{"compound": "Sr15ZnCo8Nb8O48", "space_group": "P1", "system": "(100) surface, no spin", "method": "r2SCAN+U", "remark": "may be polar", "surface energy [J/m^2]": 1.42}
{"compound": "CdIn4Bi4S", "space_group": "R3m", "system": "neutral S vacancy, S-rich", "method": "r2SCAN+rVV10", "formation enthalpy [eV]": 1.93}
{"compound": "LuY17Ir6O36", "space_group": "P1", "method": "r2SCANh", "computed E_gap with SO coupling [eV]": 3.34, "density [g/cm³]": 6.96, "energy relative to competing phases [meV atom⁻¹]": 57}
{"compound": "MnGa7(BF4)8", "space_group": "P1", "method": "DFT (r2SCAN)", "computed energy band gap [eV]": 1.52}
{"compound": "Mn2Ni2GeSi", "space_group": "Pmc21", "method": "DFT (r2SCAN)", "highest magnetic moment on any atom [μB]": 3.35, "saturation magnetic polarisation J_s [T]": 0.98, "magnitude of the spin polarization at the Fermi level [%]": 29, "energy advantage of parallel spin alignment over the best alternative arrangement [meV per magnetic atom]": 38}
{"compound": "β-USi2", "space_group": "P6/mmm", "method": "DFT (r2SCAN)", "volume per atom [Å³ per atom]": 18.6, "experimental value": "volume 20.08 Å³/atom (diffraction)"}
{"compound": "CdZn4Se4S", "space_group": "Imm2", "system": "(100) surface", "method": "r2SCAN+rVV10", "IE (semilocal DFT) [eV]": 6.01, "semilocal EA [eV]": 4.26}
{"compound": "Er2CuGa", "space_group": "P4/mmm", "method": "DFT (r2SCAN)", "volume per atom [Å³ per atom]": 20.8}
{"compound": "BiPt2Te3", "space_group": "P-3m1", "system": "(0001) surface", "method": "r2SCAN+rVV10", "work function Φ [eV]": 4.45}
{"compound": "MgBeSn2P4", "space_group": "I-4", "system": "(211) surface", "method": "DFT (r2SCAN)", "surface energy [J/m^2]": 0.89}
{"compound": "Fe4Co5", "space_group": "I4/mmm", "method": "DFT (PBEsol)", "Wulff-shape surface energy Σγ_hkl A_hkl/ΣA_hkl [J/m^2]": 2.743, "flatness of the Wulff polyhedron": 1, "elongation of the Wulff polyhedron": 1.02, "sphericity of the Wulff shape": 0.96, "formation energy of a 5-nanometer particle [eV/atom]": 0.261}
{"compound": "TaV2C2", "space_group": "R-3m", "method": "r2SCAN, harmonic", "r2SCAN wavenumber of the lowest Γ-point optical phonon (negative when imaginary) [cm-1]": 160, "r2SCAN frequency of the highest-lying Γ phonon before the LO-TO correction [cm-1]": 641, "DFT (r2SCAN) frequency of the lowest-lying period-doubling lattice mode (imaginary taken as negative) [cm-1]": 53, "r2SCAN imaginary soft-mode frequency (most negative value, 0 if none) [cm-1]": 0, "highest r2SCAN phonon frequency [cm-1]": 715, "mean vibrational frequency from the r²SCAN functional [cm-1]": 390}
{"compound": "Ca7CuNi12O32", "space_group": "Cm", "method": "r2SCAN+U", "remark": "the magnetic order is undecided", "magnetization M [μ_B/atom]": 0.02}
{"compound": "epsilon-VO(PO4)", "space_group": "Cc", "method": "DD-r2SCANH", "computed energy band gap [eV]": 4.17}
{"compound": "Zr5Co4Ni", "space_group": "P4/mmm", "system": "(001) surface", "method": "DFT (r2SCAN)", "ΔE_ads of undissociated H2O at the r²SCAN level [eV]": -0.86}
{"compound": "Y11Al20WO48", "space_group": "F222", "method": "DFT (r2SCAN)", "magnetization M [μ_B/atom]": 0.04}
{"compound": "HoNi4Zn8", "space_group": "I4/mmm", "system": "(110) surface", "method": "RPA, on RPBE's structures", "CO adsorption energy E_ads calculated within the random-phase approximation (RPA) [eV]": -1.08}
{"compound": "BaBe2(BO3)2", "space_group": "Fddd", "method": "an optimally tuned hybrid (PBE-based)", "tuned percentage of short-range HF exchange [%]": 35.4, "quadratic spread of the Wannier function used to tune the functional [Å²]": 1.10}
{"compound": "Sr5Ti2N6", "space_group": "C2/c", "method": "the study of doping limits (r2SCAN, against HSE06's band edges)", "Fermi-level limit for hole doping, measured upward from the top of the valence band [eV]": 0.87}
{"compound": "SrAu2Zn9", "space_group": "I41/amd", "method": "DFT (r2SCAN)", "volume per atom [Å³ per atom]": 16.7}
{"compound": "CeHf3O8", "space_group": "P1", "method": "DFT (r2SCAN)", "magnetization M [μ_B/atom]": 0.00}
{"compound": "Ba2CaWO6", "space_group": "I4/m", "method": "HISS", "band gap calculated with HISS [eV]": 5.04, "computed difference between the lowest direct and fundamental band gaps (E_dir − E_g) in HISS [eV]": 0.02, "experimental value": "optical gap 3.6 eV (at room temperature, from the onset of optical absorption)"}
{"compound": "Sc5Te3", "space_group": "P63/mcm", "method": "r2SCAN+rVV10", "modulus of elasticity in shear [GPa]": 32, "elastic modulus (E) [GPa]": 85}
{"compound": "Zr2MoPd", "space_group": "Fm-3m", "method": "r2SCAN+rVV10", "bulk modulus [GPa]": 164}
{"compound": "YZnPO", "space_group": "R-3m", "method": "derived from HSE06, and from the study of doping limits (r2SCAN+rVV10, against HSE06's band edges)", "doping-limit window width [eV]": 2.14}
{"compound": "Zn5Te4Se", "space_group": "I-4", "method": "DFT (r2SCAN)", "clamped-ion permittivity ε_∞ computed with the r2SCAN functional": 7.58}
{"compound": "La2FeGaO6", "space_group": "P21/c", "method": "DFT (r2SCAN)", "modulus of elasticity in shear [GPa]": 85, "elastic modulus (E) [GPa]": 220}
{"compound": "La3Ta2N6", "space_group": "I4/mmm", "system": "(102) surface", "method": "DFT (r2SCAN)", "surface energy [J/m^2]": 1.45}
{"compound": "Mg16HfGe8Si7N32", "space_group": "Cm", "method": "r2SCANh", "magnetization M [μ_B/atom]": 0.00}
{"compound": "InVCl3", "space_group": "P63cm", "method": "r2SCAN+rVV10", "formation energy per atom [eV/atom]": -1.46}
{"compound": "CuZnGaSe3", "space_group": "Cm", "method": "r2SCAN+rVV10", "density [g/cm³]": 5.52, "energy relative to competing phases [meV atom⁻¹]": 15, "crystal binding energy relative to isolated atoms [eV/atom]": 3.46}
{"compound": "Pt5ZnP", "space_group": "P4/mmm", "system": "(001) surface", "method": "RPBE", "oxygen adsorption energy calculated with the RPBE functional [eV]": 0.16, "carbon adsorption energy calculated with the RPBE functional [eV]": 2.09, "ΔE_C* − ΔE_O* (RPBE) [eV]": 1.932}